{"formula": "MgGeV2O8", "sg": "Amm2", "xc": "PET-OMat-S (machine-learned potential)", "remark": "without LO-TO splitting", "highest-frequency Γ mode without LO–TO splitting [cm^-1]": 878}
{"formula": "tetragonal InTe2Tl", "sg": "I4/mcm", "case": "shear strain of +4.5% between the [100] and [001] directions", "xc": "DFT-PBE", "mean NN distance [Å]": 3.047, "smallest first-neighbour distance of tellurium [Å]": 2.858, "longest Te–X distance (X = first-shell neighbor) [Å]": 2.863}
{"formula": "CaCd2P2", "sg": "P-3m1", "case": "+0.8% uniaxial deformation along [11-20]", "xc": "DFT-PBEsol", "volume per atom [Å3/atom]": 21.8, "measured": "unstrained CaCd2P2 (P-3m1): volume = 22.28 Å³/atom (diffraction)"}
{"formula": "NiPd2RuSi2", "sg": "P3m1", "xc": "DFT-r2SCAN", "density of states N(E) averaged over approximately EF ± 0.2 eV [states/eV per atom]": 0.484}
{"formula": "GeO4Si", "sg": "Cmmm", "case": "(001) biaxial strain, ε = -2%", "xc": "DFT-PBEsol", "volume per atom [Å3/atom]": 8.5}
{"formula": "GePTe2Ti", "case": "nanosheet, ε_biax = +2% in plane", "xc": "DFT-PBEsol", "density of states N(E) averaged over approximately EF ± 0.2 eV [states/eV per atom]": 0.426, "ΔE vs. the undeformed cell [meV per atom]": 5.499, "mean in-plane 2D stress (positive = tensile) [N/m]": 1.942}
{"formula": "AgCsO", "sg": "Cmcm", "xc": "rSCAN", "conduction-band effective mass [m_e]": 0.87}
{"formula": "CdCl6Ti", "sg": "R-3m", "xc": "rev-vdW-DF2", "mass per unit volume [g/cc]": 2.468, "mean NN distance [Å]": 2.396, "lattice parameter a [Å]": 11.62, "c lattice constant [Å]": 6.438, "mean Ti-site bond distance (CN = 6) [Å]": 2.359}